First-principles data

PET-OMat-S (machine-learned potential) gives Si2GeC (space group P-4m2, #115) (-1.6% uniaxial strain along [110]) an average volume per atom of 15 Å^3/atom.
DFT (PBE) predicts that ordered Ge1.5Si1.5N4 (space group R3, #146) (-3% biaxial strain in the (0001) plane) has an electron band mass of 0.38 m_e.
MACE-MPA-0 (machine-learned potential) predicts that Ge3C (space group P-6m2, #187) has a lowest zone-centre optic mode frequency (negative when imaginary) of 49.30 cm⁻¹.
DFT (r2SCAN) predicts that Ti2Ta2Si3Ge (space group Pmm2, #25) has an electronic DOS in a window of about ±0.2 eV centered on the Fermi energy of 0.459 states/eV per atom.
DFT (r2SCAN) predicts that NiHfO3 (space group R3c) (on the lattice of NiTiO3) (remark: doubtful) has an electron band mass of 4.98 m_e.
SCAN gives SnSi4C3Ge2 (space group I-4m2, #119) an average volume per atom of 15 Å^3/atom.
PW91 gives diamond-structure Pb (space group Fd-3m) an electronic DOS in a window of about ±0.2 eV centered on the Fermi energy of 0.301 states/eV per atom and a mean Fermi velocity ⟨vF⟩ of 7.716 10⁵ m/s.
optB88-vdW predicts that SrScCu10 intermetallic (space group P6/mmm, #191) has an electronic DOS in a window of about ±0.4 eV centered on the Fermi energy of 0.514 states/eV per atom.
PBE+D3(BJ) predicts that SiS2-type BeCl2 (remark: doubtful) has an electron band mass of 0.67 m_e.
MACE-MPA-0 (machine-learned potential) gives IrMoO5 (space group Amm2) (+3.6% biaxial strain in the (001) plane, other dimensions held) an energy relative to the unstrained structure of 42.86 meV/atom and an average of the two in-plane principal stresses (tension taken as positive) of 12.77 GPa.
DFT (PBE) gives TiWN2 (titanium tungsten nitride) (space group R-3m, #166) (at 6 GPa) a ΔV/V0 of -1.801 %.
DFT (PBEsol) gives Mg3Zn5S4Se4 (space group Pm, #6) (-1.5% uniaxial strain along [010]) an average volume per atom of 22 Å^3/atom.
DFT (r2SCAN) predicts that PtIn2 (space group Fm-3m) (remark: without LO-TO splitting) has a highest phonon wavenumber at q = 0 (without LO–TO splitting) of 137 cm⁻¹.
DFT (PBE) gives Mo4Re intermetallic (space group C2/m, #12) an electronic DOS in a window of about ±0.2 eV centered on the Fermi energy of 0.820 states/eV per atom.
DFT (PBE) gives TiSi3O8 (space group Fmm2, #42) a mh* (harmonic average over directions) of 1.576 m_e.
TPSS gives ordered Si0.5Sn0.5 (space group Fm-3m, #225) a mean Fermi velocity ⟨vF⟩ of 12.95 10⁵ m/s.
TPSS gives Ti2ZrMoSi4 (titanium zirconium molybdenum silicide) (space group C2/m, #12) a calculated band gap Eg of 0.0 eV.
DFT (PBE) predicts that Sc3CoC4 (scandium cobalt carbide) (space group Immm, #71) (+2% biaxial strain in the (001) plane) has an energy relative to the unstrained structure of 10.39 meV/atom and an average of the two in-plane principal stresses (tension taken as positive) of 7.398 GPa.
DFT-LDA predicts that Fe2Co2Pd (space group I4mm) has a maximum site-projected spin moment of 2.622 μB.
PBE+U gives PrBi2O4I (space group P4/mmm, #123) (at 8 GPa) a magnetic moment per atom of 0.2 μB per atom.
DFT (PBEsol) gives InGaPSb (space group Pmm2, #25) (on the lattice of InGaAsSb) (remark: without LO-TO splitting) a highest phonon wavenumber at q = 0 (without LO–TO splitting) of 280 cm⁻¹.
DFT (PBEsol) gives ordered CdS0.5Se0.5 (space group P3m1, #156) (P3m1 order with 50% unlike pairs) an average volume per atom of 26 Å^3/atom.
DFT (PBE) predicts that Sn4Ge3C (space group P-43m, #215) (+2.4% uniaxial strain along [111]) has an average volume per atom of 27 Å^3/atom.
DFT (PBE) predicts that InAl5N3As3 (space group P3m1) (at 2 GPa) has an electronic DOS in a window of about ±0.4 eV centered on the Fermi energy of 0.203 states/eV per atom.
r2SCAN+D3(BJ) gives YCl (space group P63mc) a calculated band gap Eg of 0.0 eV.
LAK predicts that Sb (space group Pm-3m, #221) (remark: doubtful) has an electronic DOS in a window of about ±0.2 eV centered on the Fermi energy of 0.480 states/eV per atom.
PBE0@PBE gives Sn2SiGeO8 (space group Immm, #71) (+3% biaxial strain in the (001) plane) a calculated minimum direct energy gap of 2.765 eV.
BLYP gives NiS (nickel sulfide) (space group Fm-3m, #225) (-1% biaxial strain in the (001) plane) an average volume per atom of 14 Å^3/atom. Measurements on unstrained NiS (R3m) find a volume of 13.96 Å³/atom (diffraction).
MACE-MPA-0 (machine-learned potential) predicts that a sheet of InGaSSe (+1.2% uniaxial strain in its plane, at right angles to a shortest lattice vector) has an energy relative to the unstrained structure of 0.756 meV/atom and a σ2D (uniaxial, tensile positive) of 0.611 N/m.
PBE0@PBE gives Cs2HfI6 (cesium hafnium iodide) (space group Fm-3m, #225) (+2% biaxial strain in the (110) plane) a calculated minimum direct energy gap of 3.963 eV.
r2SCAN+rVV10 predicts that Mo4S3Te5 (space group Cm) (-2.25% uniaxial strain along [100]) has a length of lattice vector a of 27.33 Å, a lattice parameter b of 3.401 Å, a unit cell dimension c of 5.880 Å, a ρ of 6.938 g/cm3, a mean NN distance of 2.589 Å and a smallest first-neighbour distance of molybdenum of 2.422 Å.
SevenNet-l3i5 (machine-learned potential) predicts that Fe7Ru intermetallic (space group Im-3m, #229) has a lowest zone-centre optic mode frequency (negative when imaginary) of 19.84 cm⁻¹.